First-principles data

At the DFT (PBEsol) level, BaSr3Sn4O12 [P4/mmm] shows an elastic Debye temperature of 527.3 K.

According to HISS, indium orthotantalate (InTaO4) [I41/a] has a lowest optical phonon at the zone centre (negative if imaginary) of -68.31 cm⁻¹.

According to MS0, A15 PtCr3 has an energy of formation of 0.17 eV per atom.

According to PBEsol+DMFT, VAu4 [C2/m] has a largest lasting moment of a d shell in the paramagnet of 2.621 μB and a largest instantaneous moment of a d shell of 2.998 μB.

At the r2SCAN+D4+SOC level, Cs3InP2 [Ibam] shows a mean electron mass of 0.24 electron masses.

According to r2SCAN+D3(BJ), Ca3Sb2S4Te2 [R-3m] (biaxially strained by -1.5% in the (0001) plane) has a lowest optical phonon at the zone centre (negative if imaginary) of 25.50 cm⁻¹.

According to optB86b-vdW, SrLa2AlO [P4/mmm] has an energy of formation of -1.37 eV per atom.

According to r2SCAN+rVV10, Ba3Bi2Se6 [R-3m] has a calculated band gap of 0.69 eV.

At the hybrid DFT (HSE06) level, Cu2LuMg [Fm-3m] (remark: without LO-TO splitting) shows a top optical phonon of 229 cm⁻¹.

According to DFT (r2SCAN), Mg3SeO2 [Cmc21] (remark: doubtful: the cell and its end members may not have kept one structure) has an energy of mixing from MgSe and MgO in the P63mc structure of 44.88 meV/atom.

According to LAK, SnZnAgSc [Pmmm] has an energy of formation of -0.22 eV per atom.

At the hybrid DFT (HSE06) level, Cd4Zn2SeTe5 [P3m1] (biaxially strained by -3% in the (0001) plane) shows a lattice constant a of 4.355 Å, a lattice constant c of 22.55 Å, a density of 5.817 g/cm³, a mean distance to the nearest neighbour of 2.675 Å, a shortest distance from Cd to its first shell of neighbours of 2.667 Å and a longest distance from Cd to its first shell of neighbours of 2.825 Å.

At the evGW0@r2SCAN level, hexagonal lanthanum sesquioxide shows a calculated smallest direct gap of 5.867 eV. In the lab, La2O3 (C-form, Ia-3) shows an optical gap of 5.6 eV (film, onset of strong absorption, UV absorption edge).

At the hybrid DFT (HSE06) level, PdPt5 [Cmmm] (remark: without LO-TO splitting) shows a top optical phonon of 205 cm⁻¹.

According to hybrid DFT (HSE06), Pb6CdSTe6 [R3m] (+0.75% biaxial strain in the (0001) plane) has a calculated smallest direct gap of 1.023 eV, an energy relative to the unstrained cell of 0.766 meV/atom and a mean in-plane stress, positive in tension of 0.500 GPa.

According to vdW-DF3-opt2, Nb2Mo3Al [R-3m] has a density of states within about 0.2 eV of the Fermi level of 0.497 states/eV per atom.

At the DFT (PBEsol) level, triclinic CaGe2O5 (+2% biaxial strain parallel to (100), zero out-of-plane strain) (remark: without LO-TO splitting) shows a top optical phonon of 797 cm⁻¹.

According to TASK, Al2GaN3 [P4/nmm] (biaxially strained by +2.4% in the (110) plane) has a calculated smallest direct gap of 3.655 eV. Measurements on Al2GaN3 (alloy, P63mc) find a band gap of 4.87 eV (film, optical transmittance and reflectance).

According to DFT (r2SCAN), YLaO2 [R-3m] (under 3 GPa pressure) (remark: without LO-TO splitting) has a top optical phonon of 584 cm⁻¹.

According to DFT-LDA, B2 InPd (+2% biaxial strain parallel to (111), zero out-of-plane strain) has a lowest optical phonon at the zone centre (negative if imaginary) of 126.7 cm⁻¹.

At the DFT (PBEsol) level, NaAsSe2 [R-3m] (remark: without LO-TO splitting) shows a top optical phonon of 228 cm⁻¹.

According to DFT (PBEsol), Zn3In2O6 [R3m] has an energy of formation of -1.47 eV per atom.

At the WC level, TaW4N5 [P-6m2] shows a density of states within about 0.2 eV of the Fermi level of 0.418 states/eV per atom.

At the DFT-LDA level, Bi2Sn2ZrTi [P4mm] shows a volume of 22.8 Å³ per atom.